Task: estimate the GGA-PBEsol result for tetragonal ordered SnS0.5Se0.5 [#123].
Answer: atomic volume 25.7 Å3/atom

Task: estimate the GGA-PBE result for trigonal ordered Sn0.125Si0.875C [#156].
Answer: atomic volume 11.2 Å3/atom

Task: estimate the SevenNet-l3i5 (machine-learned potential) result for tetragonal Nb2KRbO6 [#123] (+1.6% uniaxial strain along [001]).
Answer: atomic volume 13.7 Å3/atom

Q: What does MACE-MPA-0+D3(BJ) (machine-learned potential) give for monoclinic ordered WS0.5Se1.5 [#12]?
A: The atomic volume is 19.9 Å3/atom.

Task: estimate the SevenNet-l3i5 (machine-learned potential) result for A15 Mo3Ge.
Answer: atomic volume 15.3 Å3/atom

Q: What does PET-OMAD-S (machine-learned potential) give for rhombohedral InLiCl4 [#166]?
A: The atomic volume is 22.3 Å3/atom.

Q: What does PBE+D3 give for InBNP [P3m1]?
A: The atomic volume is 14.0 Å3/atom.

Task: estimate the r²SCAN result for tetragonal HfAl2SnO6 [#123].
Answer: atomic volume 10.0 Å3/atom

Task: estimate the GFN1-xTB (tight binding) result for wurtzite GaN (+1.5% biaxial strain in the (0001) plane).
Answer: atomic volume 13.3 Å3/atom
Experiment gives unstrained GaN (P63mc) a volume of 11.52 Å³/atom (diffraction).

Task: estimate the SevenNet-0 (machine-learned potential) result for orthorhombic NbScO4 [#65].
Answer: atomic volume 12.3 Å3/atom

Q: What does GGA-PBE give for Y3Sc2N5 [R-3m]?
A: The atomic volume is 13.4 Å3/atom.

Task: estimate the r²SCAN result for Ta3VSe10 [Amm2].
Answer: atomic volume 32.1 Å3/atom